Simulation summary

Compound & Symmetry & System & Method & Remark & Result & experimental value \\
\hline
AcAgOTe & P4/nmm & - & MACE-MPA-0+D3(BJ) (machine-learned potential) & - & formation energy -1.97 eV per atom & - \\
BaSr$_2$Zn$_3$O$_6$ & C2 & P = 4.5 GPa & DFT-r2SCAN & - & longest distance from Zn to its first shell of neighbours 1.996 Å; change in volume -4.380 % & - \\
HfSiS$_4$ & I4$_1$/amd & - & BEEF-vdW & - & formation energy -1.04 eV per atom & - \\
SbNbO$_4$ & I4$_1$/a & - & DFT-r2SCAN & - & theoretical band gap 2.12 eV & SbNbO4 (Pna21): band gap = 3.12 eV (powder) \\
aluminum monophosphide (AlP) & P4$_2$/mnm & - & DFT-r2SCAN & - & static dielectric constant 9.4 & AlP (F-43m): static permittivity = 9.8 (compilation) \\
ZrZn$_2$Ge & P4/mmm & - & PET-MAD-S 1.6 (machine-learned potential) & - & lowest optical phonon at the zone centre (negative if imaginary) 86.93 cm⁻¹ & - \\
Zn$_2$Hg$_4$Se$_3$S$_3$ & P1 & using the Cd$_2$Hg$_4$Se$_3$S$_3$ cell parameters & HISS+SOC & - & theoretical band gap 1.04 eV & - \\
CaVZnF$_6$ & P312 & - & MACE-MPA-0 (machine-learned potential) & - & lowest optical phonon at the zone centre (negative if imaginary) 117.3 cm⁻¹ & - \\
KZn₂AlS₄ & I4̄2m & - & DFT-r2SCAN & - & density 3.055 g/cm³; mean distance to the nearest neighbour 2.370 Å; lattice constant a 6.166 Å; mean distance from Zn to its 2 nearest neighbours 2.415 Å & - \\
YScC & P2/m & - & HISS+SOC & - & theoretical band gap 0.00 eV & - \\
hexagonal diamond elemental silicon & - & - & EDIP (force field) & - & volume 20.0 Å³ per atom & Si (Fd-3m): volume = 20.02 Å³/atom (diffraction) \\
Ti₆TaMoGe₄ & C2/m & - & DFT-r2SCAN & - & volume 15.7 Å³ per atom & - \\
HfTi$_3$C$_4$ & Cmmm & - & PET-OMat-S (machine-learned potential) & - & formation energy -0.86 eV per atom & - \\
Ca3MgRh4N4 & I-42m & - & DFT-HSE06 & - & formation energy -0.51 eV per atom & - \\
TaNi2Cu & P4/mmm & - & MACE-MPA-0 (machine-learned potential) & - & lowest optical phonon at the zone centre (negative if imaginary) 112.1 cm⁻¹ & - \\
OsAsSe & P2$_1$/c & - & DFT-HSE06 & - & theoretical band gap 1.69 eV & - \\
Hf4TeS & Amm2 & - & SG4 & - & volume 20.6 Å³ per atom & - \\
TiMo2AlC2 & P63/mmc & - & DFT-HSE06 & doubtful: it includes the strain energy of another functional's geometry & formation energy -0.54 eV per atom & - \\
black elemental phosphorus & - & uniaxial strain ε = -2.25% along [100] & SCAN+rVV10 & - & volume 19.5 Å³ per atom & unstrained P (Cmce): volume = 19.03 Å³/atom (293 K, diffraction) \\
ZrTi$_3$S$_8$ & R$\bar{3}$m & P = 3 GPa & GFN1-xTB (tight binding) & - & lowest optical phonon at the zone centre (negative if imaginary) -70.12 cm⁻¹ & - \\
InGaPAs & Pmm2 & - & DFT-HSE06 & - & theoretical smallest direct gap 1.113 eV & - \\
B$_3$N$_2$P & C222 & - & HLE17 & - & electron effective mass 0.41 electron masses & - \\
Cu$_2$ZnGeTe$_4$ & I$\bar{4}$ & uniaxial strain ε = +2% along [100] & DFT-r2SCAN & - & lattice constant c 11.91 Å; density 5.886 g/cm³; mean distance to the nearest neighbour 2.585 Å; shortest distance from Te to its first shell of neighbours 2.559 Å; longest distance from Te to its first shell of neighbours 2.650 Å; mean transverse strain -0.692 % & unstrained Cu2ZnGeTe4 (stannite, I-42m): density = 6.067 g/cm³ (300 K, X-ray) \\
orthorhombic bismuth metasilicate & Cmc2$_1$ & under +2.4% shear between [001] and [010] & DFT-HSE06 & - & theoretical band gap 4.02 eV & - \\